DFT results

PdAg4Cd2In [No. 166] was studied in PBE, where its volume equals 18.9 Å³ per atom.
Within CHGNet 0.3.0 (machine-learned potential), HfZrO4 [Pc] (-1.6% biaxial strain in the (001) plane) is found to have a volume of 11.3 Å³ per atom.
Sn3Si7 [No. 160] (-1.6% biaxial strain in the (0001) plane) was studied in PET-OMat-S (machine-learned potential), where its volume equals 24.1 Å³ per atom.
Within PET-OMAD-S+D3(BJ) (machine-learned potential), wurtzite AlSb [No. 186] is found to have a volume of 28.2 Å³ per atom. Measurements on AlSb (F-43m) find a volume of 28.86 Å³/atom (diffraction).
PbZrO3 [No. 38] (+1.2% biaxial strain in the (001) plane) was studied in PET-MAD-S 1.6 (machine-learned potential), where its volume equals 14.8 Å³ per atom. In the lab, unstrained PbZrO3 (Amm2) shows a volume of 14.36 Å³/atom (diffraction).
Within SevenNet-l3i5 (machine-learned potential), rocksalt BaS (+0.5% biaxial strain in the (001) plane) is found to have a volume of 33.9 Å³ per atom. As measured, unstrained BaS (Fm-3m) has a volume of 32.58 Å³/atom (diffraction).
Within PET-OMat-S (machine-learned potential), AgIn2Au [No. 65] is found to have a volume of 22.0 Å³ per atom.
PtTaRu2 [No. 225] was studied in PBEsol, where its volume equals 14.9 Å³ per atom.